Simulation summary

According to HSE, Ga-site Cd in Sc$_{2}$Cu$_{3}$Ga [R-3m] (1 out of 4) has a near-Fermi-level density of states (DOS, window half-width ≈ 0.4 eV) of 0.504 states/eV per atom.

According to GGA-PBEsol, a (001)-oriented slab of MgRhZn (film thickness ~14 Å, plane indexed on the ordered lattice, Ag replacing the outermost Mg atoms) has an avg. NN distance r$_{NN}$ of 2.571 angstrom, a z$_{max}$ − z$_{min}$ of the atomic positions of 10.99 angstrom and a nearest-neighbour distance from a substitution site to the rest of the slab of 2.677 angstrom.

At the rVV10 level, TaW2SnS8 [Cm] shows a near-Fermi-level density of states (DOS, window half-width ≈ 0.4 eV) of 0.324 states/eV per atom.

According to HSE, a neutral missing Pt atom (4-fold site) in La$_{2}$Pt$_{3}$AgGe$_{4}$ [P-4m2] (30-atom supercell) has a near-Fermi-level density of states (DOS, window half-width ≈ 0.4 eV) of 0.332 states/eV per atom.

At the r²SCAN level, a (10-10)-oriented MgSc$_{2}$Hf surface [R-3m] (5.5 Å thick layer) shows a near-Fermi-level density of states (DOS, window half-width ≈ 0.2 eV) of 1.396 states/eV per atom.

At the r2SCAN+SOC level, a neutral interstitial H atom in Zr$_{2}$PdZn$_{2}$ [P4/mbm] (30-atom supercell) shows a near-Fermi-level density of states (DOS, window half-width ≈ 0.4 eV) of 0.670 states/eV per atom.

According to r²SCAN, NaCl-type indium monophosphide has a V/N of 20.7 A^3/atom. Experiment gives InP (F-43m) a volume of 25.27 Å³/atom (diffraction).

According to rVV10, an atomically thin sheet of ordered MoS$_{1.5}$Te$_{0.5}$ [P2/m] (2-layer-thick film) has a conduction band minimum below the vacuum level of 3.86 eV.

At the r2SCAN+SOC level, a neutral missing Pt atom (site 1 of 4) in MgPt$_{9}$Al$_{2}$ [P4/mmm] (48-atom supercell) shows a near-Fermi-level density of states (DOS, window half-width ≈ 0.4 eV) of 0.640 states/eV per atom.

According to HSE, Ti$_{2}$Ni$_{3}$ [Cmcm] has a theoretical energy gap of 0.00 eV.

According to BEEF-vdW, Au-site Zn (site 1 of 2) in BaLaAu$_{4}$ [I-4m2] (1 out of 20) has a near-Fermi-level density of states (DOS, window half-width ≈ 0.4 eV) of 0.587 states/eV per atom.

At the LDA level, a neutral Ag interstitial in Rb2PdAgF6 [I4/mmm] (30-atom cell, from the pure elements) (remark: doubtful: it includes the strain energy of another functional's geometry) shows a ΔE$_{f}$ of 1.58 eV.

At the LDA level, a neutral missing Ti atom (site 1 of 4) in Ti$_{7}$CN$_{6}$ [C2/m] (42-atom supercell) shows a near-Fermi-level density of states (DOS, window half-width ≈ 0.4 eV) of 0.350 states/eV per atom.

At the GGA-PBEsol level, Ti-site Nb (site 3 of 3) in Na2Ti3O7-type lithium trititanate (1 out of 12) (remark: doubtful) shows a total spin magnetic moment of the cell of 0.331 Bohr magnetons and a maximum site-projected spin moment of 0.054 Bohr magnetons.

At the BEEF-vdW level, Hg-site Al in Mg$_{2}$Cd$_{3}$HgTe$_{6}$ [P3m1] (1 out of 4) shows a theoretical largest E$_{g}$ near the Fermi energy of 0.630 eV and a theoretical highest occupied to lowest unoccupied eigenvalue gap of 0.000 eV.

At the r²SCAN level, a sheet of FePb2C6N6 [P-3] (2 layers) shows a valence band maximum below the vacuum level of 4.55 eV.

According to GGA-PBEsol, Co-site Ni in HfCo$_{2}$ [Fd-3m] (1 out of 16) (remark: doubtful) has a total spin magnetic moment of the cell of 4.851 Bohr magnetons.

According to r²SCAN, neutral Bi on the As site in Ga$_{4}$AsBi$_{3}$ [P-43m] (32-atom supercell) has a near-Fermi-level density of states (DOS, window half-width ≈ 0.4 eV) of 0.056 states/eV per atom.

According to GGA-PBEsol, Y$_{5}$CuIn$_{4}$ [P4/mmm] has a ΔH$_{f}$ of -0.49 eV per atom.

At the GGA-PBEsol level, a (100)-oriented La$_{5}$IrGa$_{2}$ surface [Pbam] (11.9 Å thick layer) shows a surface energy per unit area of 0.82 J m-2.

At the GGA-PBEsol level, AgAu$_{3}$Ga$_{3}$ [Fmm2] shows a near-Fermi-level density of states (DOS, window half-width ≈ 0.4 eV) of 0.370 states/eV per atom.

According to LDA, a sheet of In2Po5 [C2/m] (1 layer) has a m$_{e}$* of 0.11 mₑ.

According to HSE, LaGa$_{2}$Al$_{2}$ [I4/mmm] has a near-Fermi-level density of states (DOS, window half-width ≈ 0.4 eV) of 0.383 states/eV per atom.

According to GGA-PBEsol, an Au1 Mn2 N1(11-20) slab [No. 166] (5.7 Å slab) has an avg. NN distance r$_{NN}$ of 2.069 angstrom, a film thickness (nucleus to nucleus) of 4.331 angstrom and a smallest interatomic separation of 1.848 angstrom.

According to r²SCAN, Mg$_{5}$La$_{6}$Ag [Cmmm] has a length of lattice vector a of 5.589 angstrom, a unit-cell edge length b of 16.78 angstrom, a unit-cell parameter c of 7.887 angstrom, a ρ of 4.771 g cm⁻³, an avg. NN distance r$_{NN}$ of 3.379 angstrom and a smallest interatomic separation of 3.361 angstrom.

At the r2SCAN+D4 level, In2Ga3AlP4Sb2 [Cm] (remark: doubtful: it includes the strain energy of another functional's geometry) shows a ΔH$_{f}$ of -0.31 eV per atom.

At the HSE03 level, a (110)-oriented Mg$_{3}$IrAu$_{2}$ surface [P4/mmm] (4.4 Å thick layer) (remark: doubtful: it includes the strain energy of another functional's geometry) shows a surface energy per unit area of 1.16 J m-2.

According to HSE, a (100)-oriented η-AuSn$_{4}$ surface [Ccce] (9.8 Å thick layer) (remark: doubtful: the k-mesh, or the interpolation on it, may be too coarse) has a near-Fermi-level density of states (DOS, window half-width ≈ 0.2 eV) of 0.363 states/eV per atom.

According to HSE, the (100) surface of Ca2In3 [Fdd2] (8.1 Å film) has a near-Fermi-level density of states (DOS, window half-width ≈ 0.2 eV) of 0.444 states/eV per atom.

According to HSE, Sc-site Lu in Sc$_{2}$NO [R-3m] (1 out of 26) has a near-Fermi-level density of states (DOS, window half-width ≈ 0.4 eV) of 0.213 states/eV per atom.

According to r2SCAN+rVV10, a neutral interstitial Li atom in Pb$_{7}$SSe$_{4}$Te$_{2}$ [C2/m] (supercell size: 42 atoms, reference: pure elements) (remark: doubtful) has a ΔE$_{f}$ of -0.29 eV.

According to LDA, a neutral Te vacancy (6-fold site) in BaCaZnTe3 [Cmcm] (36-atom cell) has a theoretical largest E$_{g}$ near the Fermi energy of 1.464 eV and a theoretical highest occupied to lowest unoccupied eigenvalue gap of 1.464 eV.